DFT results

- Sc3RhIn3Sn2 (P-62m), (10-10) surface, 6.3 Å film: HISS work function 4.2 eV
- Sc4SbBi3 (P2/c), (110) surface, 10.6 Å film: DFT-LDA work function 4.5 eV
- PtTe5 (Cmmm), (100) surface, 6.2 Å film: MS-B86bl work function 4.8 eV
- Zr4AlC2Sb (P-6m2), (11-20) surface, 6.7 Å film: r2SCAN meta-GGA work function 3.3 eV
- La5Ga2 (C2/c), (001) surface, 8.7 Å film: r2SCAN meta-GGA work function 2.7 eV
- Hf2TiNi2 (Immm), (001) surface, 12.6 Å film: HSE06 hybrid DFT work function 3.2 eV
- Y2CoAl4Ge2, (001)-oriented film, about 10 Å thick (on the ordered crystal's own axes): r2SCAN meta-GGA work function 2.6 eV
- Au2ZnAl2 (Pmmn), (010) surface, 10.8 Å film: SOGGA work function 4.6 eV
- Mo4Cr3 (I4/mmm), (100) surface, 6.0 Å film: HSE06 hybrid DFT work function 3.8 eV
- LiYbPb (P-6m2), (11-20) surface, 4.8 Å film: DFT (PBEsol) work function 3.3 eV
- WSi2C3 (Imm2), (010) surface, 19.1 Å film: HSE06 hybrid DFT work function 5.4 eV
- Mg4IrCu (P4/mmm), (110) surface, 9.1 Å film: HSE06 hybrid DFT work function 4.0 eV
- Sc4RhNi2 (R-3m), (0001) surface, 7.2 Å film: DFT (PBEsol) work function 2.7 eV
- IrAg2Zn8 (Immm), (010) surface, 10.1 Å film: DFT-LDA work function 4.4 eV
- Ni4Cu (I4/m), (110) surface, 3.9 Å film: HSE12s (remark: doubtful) work function 3.8 eV
- SrLaIn (P63/mmc), (10-10) surface, 9.7 Å film: mBEEF work function 3.3 eV
- SrZnSb2 (Pnma), (001) surface, 11.0 Å film: r2SCAN meta-GGA work function 4.0 eV
- Pt5Ni4, (001)-oriented film, about 8 Å thick ({210} on the underlying cubic axes), with Cu for the outermost Ni: HSE06 hybrid DFT (remark: doubtful) work function 4.8 eV
- Sc2Co3Al, (10-10)-oriented film, about 9 Å thick (on the ordered crystal's own axes): r2SCAN meta-GGA (remark: doubtful) work function 3.5 eV
- IrSi (P21/c), (010) surface, 6.8 Å film: HISS work function 4.9 eV; vs experiment: IrSi (Pnma): work function = 5.08 eV (photoemission in UHV)
- TaWO4 (Cm), 2D sheet, 1 layer: r2SCAN meta-GGA work function 7.3 eV
- WCoNi2 (I4/mmm), (100) surface, 3.5 Å film: DFT (PBEsol) work function 4.9 eV
- Ag3Sn, (100)-oriented film, about 9 Å thick ({11-20} on the underlying hexagonal axes): N12 work function 3.9 eV
- MgScZr2, (110)-oriented film, about 9 Å thick, with Zn for the outermost Mg: vdW-DF2 work function 2.9 eV
- PtAl3 (Pnma), (100) surface, 3.4 Å film: DFT (PBEsol) work function 4.6 eV
- Hf2Pt3 (I4/mmm), (001) surface, 21.8 Å film: N12 work function 4.8 eV
- Au6Cu5In (P2/m), (001) surface, 19.9 Å film: vdW-DF3-opt2 work function 5.3 eV
- Pt2Cu (Pnma), (001) surface, 12.2 Å film: r2SCAN meta-GGA work function 5.0 eV
- ZrPd2Cu, (100)-oriented film, about 8 Å thick ({110} on the underlying tetragonal axes): DFT-LDA work function 4.1 eV
- MnFeS2 (P-4m2), 2D sheet, 1 layer: r2SCAN+D3(BJ) (remark: doubtful) work function 5.3 eV
- Ba3Pd2Ga2 (Immm), (010) surface, 9.8 Å film: vdW-DF-cx work function 1.3 eV
- TiCoGe (Pnma), (100) surface, 9.2 Å film: DFT (PBEsol) work function 3.0 eV